Task: estimate the GGA-PBEsol result for W2IrNi [Pmm2] (+3% [100] uniaxial strain, lateral dimensions fixed).
Answer: lowest optical phonon at the zone centre (negative if imaginary) 90.50 cm⁻¹

Q: What does r²SCAN+rVV10 give for NaBaAgHfSe4 [I-4]?
A: The formation energy is -1.39 eV/atom.

Q: What does HSE06 give for Ba3SrAu2O4Cl2 [Cm]?
A: The calculated band gap is 3.56 eV.

Q: What does HSE06 give for In5AlP2As4 [R3]?
A: The density is 5.030 g/cm³, the mean distance to the nearest neighbour is 2.523 Å, the lattice constant a is 7.291 Å, the lattice constant c is 20.71 Å and the mean distance from In to its 4 nearest neighbours is 2.609 Å.

Task: estimate the PET-MAD-S 1.6 (machine-learned potential) result for CsNaSn2Cl6 [R3] (remark: without LO-TO splitting).
Answer: highest zone-center phonon frequency 276 cm-1

Q: What does GGA-PBEsol give for HgGa2Se2 [R-3m] (remark: doubtful: it relaxed to a cell whose proportions differ from the given one's by over 8%)?
A: The hole mass (harmonic mean over directions) is 0.225 m_e, the shear modulus (Hill average) is 11.18 GPa, the Young's modulus (Hill average) is 28.55 GPa, the elastic constant C11 is 70.15 GPa and the elastic constant C12 is 18.61 GPa.

Task: estimate the RS-DDH+SOC result for Lu2OSeF2 [R-3m].
Answer: calculated band gap 4.13 eV

Q: What does r²SCAN+D3(BJ) give for Ba2ZnCu [P4/mmm]?
A: The formation energy is 0.03 eV/atom.

Task: estimate the r²SCAN result for V6Pd2CuAu [Amm2] (-1% uniaxial strain along [001]).
Answer: volume 13.8 Å³/atom

Task: estimate the r²SCAN result for NaIrTe2 [P-3m1].
Answer: mean electron effective mass 0.26 m_e

Q: What does BEEF-vdW give for Pb3SnTe4 [R-3m] (remark: doubtful)?
A: The mean electron effective mass is 0.14 m_e.

Q: What does GGA-PBEsol give for Li9NS3 [Pm-3m]?
A: The lowest optical phonon at the zone centre (negative if imaginary) is 179.0 cm⁻¹, the mean lattice thermal conductivity at 300 K is 3.778 W/(m K) and the mean lattice thermal conductivity at 300 K with a single isotope of each element is 3.801 W/(m K).

Task: estimate the HSE06 result for ZnTe [F-43m] ([001]–[110] shear strain: +1.5%).
Answer: calculated band gap 2.18 eV
Measurements on unstrained ZnTe (F-43m) find a band gap of 2.26 eV.

Task: estimate the PET-OMAD-S (machine-learned potential) result for IrRhPt10 [C2/m].
Answer: shear modulus (Hill average) 75.32 GPa, Young's modulus (Hill average) 207.4 GPa, highest zone-centre vibration of the computed cell 210.8 cm⁻¹, energy of mixing from RhPt5 and IrPt5 in the Cmmm structure -1.396 meV/atom, Poisson's ratio (Hill average) 0.377 and longitudinal speed of sound in a polycrystal 4.260 km/s

Task: estimate the HSE06 result for RuSi [P21/c].
Answer: calculated band gap 0.00 eV
Experimentally, RuSi (P213) has a band gap of 0.31 eV (activated resistivity).

Q: What does GGA-PBEsol give for InGa2S2 [R3m]?
A: The volume is 20.0 Å³/atom.

Q: What does GGA-PBEsol give for Au2Cu3AgIn2 [C222] (remark: without LO-TO splitting)?
A: The highest zone-center phonon frequency is 188 cm-1.

Task: estimate the PET-OMat-S+D3(BJ) (machine-learned potential) result for Mg3Cd2ZnTe6 [P3m1].
Answer: lowest optical phonon at the zone centre (negative if imaginary) 18.10 cm⁻¹, mean lattice thermal conductivity at 300 K 2.937 W/(m K), lattice thermal conductivity across the c axis at 300 K 3.281 W/(m K), lattice thermal conductivity along the c axis at 300 K 2.250 W/(m K) and mean lattice thermal conductivity at 300 K with a single isotope of each element 2.993 W/(m K)

Q: What does MN15 give for Zr2PtS6 [P-3m1] (+3% [1-100] uniaxial strain, lateral dimensions fixed)?
A: The calculated smallest direct gap is 3.537 eV.

Q: What does GGA-PBEsol give for V4SiSe8 [F-43m]?
A: The formation energy is -0.70 eV/atom.

Task: estimate the PET-OMat-S (machine-learned potential) result for Ti2Ta2C3 [C2/m].
Answer: lowest optical phonon at the zone centre (negative if imaginary) 144.0 cm⁻¹

Q: What does r²SCAN give for PdSnF6 [R-3m]?
A: The hole mass (harmonic mean over directions) is 1.755 m_e.

Task: estimate the HSE06 result for PdCu2Al3 [P4/mmm].
Answer: volume 13.6 Å³/atom

Q: What does PET-OMAD-S (machine-learned potential) give for Zn4S3Te [R3m] (-1.5% [0001] uniaxial strain)?
A: The energy relative to the unstrained cell is 1.545 meV/atom and the uniaxial stress, positive in tension is -1.590 GPa.

Task: estimate the r²SCAN result for B4P2AsSb [P-4m2].
Answer: mean electron effective mass 0.30 m_e

Q: What does r²SCAN give for La2Pt2Mg [Immm]?
A: The lowest optical phonon at the zone centre (negative if imaginary) is 73.78 cm⁻¹.

Q: What does HSE12 give for TiNbZn2 [P4/mmm] (+1% uniaxial strain along [100])?
A: The calculated band gap is 0.00 eV.

Task: estimate the GGA-PBEsol result for Sc5Al3N8 [R-3m].
Answer: formation energy -1.74 eV/atom

Q: What does r²SCAN give for W2AlC [P63/mmc] (-2.25% (10-10) biaxial strain, out-of-plane dimension fixed)?
A: The lowest optical phonon at the zone centre (negative if imaginary) is 63.96 cm⁻¹.

Q: What does TASK give for ZnThBr6 [C2/m]?
A: The mean electron effective mass is 2.07 m_e.

Q: What does HSE06+D3(BJ) give for CdNSe3 [R-3]?
A: The formation energy is 0.24 eV/atom.

Task: estimate the BEEF-vdW result for Ca4YScSe6 [C2/m].
Answer: volume 25.3 Å³/atom